DFT results

Compound  Symmetry  Case  Functional  Remark  Result  lab value
PtHfSSe₃  Pm  -  rev-vdW-DF2  -  atomic volume 22 Å³ per atom  -
L12 NiAu₃  Pm3̄m  at 4 GPa  DFT-PBEsol  doubtful  N(E) within ~0.2 eV of E_F 0.587 states/eV per atom  -
rocksalt scandium nitride  -  -  DFT-PBE  -  bulk modulus B_0 199 GPa  bulk modulus = 221 GPa (powder, synchrotron XRD in a diamond anvil cell to 53.9 GPa)
cobalt nickel silicide (CoNi₃Si₄)  R3  -  DFT-r2SCAN  -  N(E) within ~0.2 eV of E_F 0.235 states/eV per atom  -
Pb₂SbCl  P4/mmm  -  DFT-PBE  -  formation enthalpy -0.3 eV per atom  -
orthorhombic tridymite (silica)  C222₁  -4.5% uniaxial strain along [010], other dimensions held  DFT-PBE  -  m_e* 0.55 m₀  SiO2 (amorphous): electron mass = 0.5 m_e (film, tunnelling effective mass, thermally grown thin oxide, Fowler-Nordheim tunnelling)
Bi₃SbTe₆  Pm  +1.5% biaxial strain in the (001) plane  PBEsol+D3(BJ)  doubtful: it includes the strain energy of another functional's geometry  elastic strain energy 7.609 meV per atom  -
strontium calcium molybdenum oxide (Sr₂CaMoO₆)  I4/m  -  r2SCAN+D3(BJ)  -  formation enthalpy -3.0 eV per atom  -